Sn2CuO3 in No. 6 by r²SCAN+rVV10 => computed VBM–CBM gap 0.0 eV
Fe4VTi3Sb4 in No. 215 by DFT (r2SCAN) => computed VBM–CBM gap 0.0 eV
NbVMn4 in F-43m, no spin by DFT (r2SCAN) => computed VBM–CBM gap 0.0 eV
Cu3TaO4 in I-42m by DFT (r2SCAN) => computed VBM–CBM gap 0.0 eV
WRhYO6 in No. 14 by DFT (r2SCAN) => computed VBM–CBM gap 1.4 eV
orthorhombic GaFeO3 by hybrid DFT (HSE06) => computed VBM–CBM gap 3.7 eV; vs experiment: band gap = 2.7 eV (approximate value, photocatalyst sample)
GeTaN3 in Cc by DFT (r2SCAN) => computed VBM–CBM gap 2.8 eV
GeIr2O5 in No. 1 by DFT (r2SCAN) => computed VBM–CBM gap 0.0 eV
Cs8Pb7ZnO12 in R3 by hybrid DFT (HSE06) => computed VBM–CBM gap 2.7 eV
Ga14Cu6Ni12Sc6Ge in No. 146 by DFT (r2SCAN) => computed VBM–CBM gap 0.0 eV
GeTeS4 in No. 5 by r²SCAN+rVV10 => computed VBM–CBM gap 1.0 eV
Y2ZnRuO6 in P21/c by hybrid DFT (HSE06) => computed VBM–CBM gap 2.0 eV
zircon-type VHoO4 by hybrid DFT (HSE06) (remark: 4f levels left out) => computed VBM–CBM gap 4.5 eV; vs experiment: band gap = 3.79 eV (optical absorption)
PbGe2O6 in P21212 by hybrid DFT (HSE06) => computed VBM–CBM gap 1.9 eV
Nb2FeMnLaCa2SrO12 in No. 9 by r²SCANh => computed VBM–CBM gap 1.6 eV
In3TlS5 in No. 12 by hybrid DFT (HSE06) => computed VBM–CBM gap 2.6 eV
TiBaS3 in No. 33 by r²SCAN+rVV10 => computed VBM–CBM gap 0.7 eV; vs experiment: TiBaS3 (quasi-1D hexagonal, P63cm): band gap = 0.28 eV (optical absorption)
Rh3Si in Pmma by DFT (r2SCAN) => computed VBM–CBM gap 0.0 eV
VCuLi2O4 in No. 33 by r²SCANh => computed VBM–CBM gap 2.3 eV
Sc2PtS4 in No. 130 by r²SCAN+rVV10 => computed VBM–CBM gap 1.2 eV
InY2Li3F12 in No. 13 by G0W0 with spin-orbit coupling => computed VBM–CBM gap 9.2 eV
Ga2Al4O7 in P-3 by DFT (r2SCAN) => computed VBM–CBM gap 1.3 eV
Co2NdLa in No. 160 by DFT (r2SCAN) (remark: 4f levels left out) => computed VBM–CBM gap 0.0 eV
RuTi2O7 in No. 8 by r²SCAN+rVV10 => computed VBM–CBM gap 0.0 eV
PtCaO3 in No. 62, spin polarization neglected by r²SCAN+rVV10 => computed VBM–CBM gap 1.1 eV
V3MgN4 in No. 194 by DFT (r2SCAN) => computed VBM–CBM gap 0.0 eV
Pt3PdMn4 in No. 139 by DFT (r2SCAN) => computed VBM–CBM gap 0.0 eV
CuGe2As3 in No. 9 by HSE06 with spin-orbit coupling => computed VBM–CBM gap 0.0 eV
AlBe3N3 in No. 194 by hybrid DFT (HSE06) => computed VBM–CBM gap 5.5 eV
SrYO4B in No. 189 by DFT (r2SCAN) => computed VBM–CBM gap 3.6 eV
BiZnMg in No. 164 by hybrid DFT (HSE06) => computed VBM–CBM gap 0.0 eV
Fe2Zn3Ba4Ge3O16 in No. 4 by DFT (r2SCAN) => computed VBM–CBM gap 2.6 eV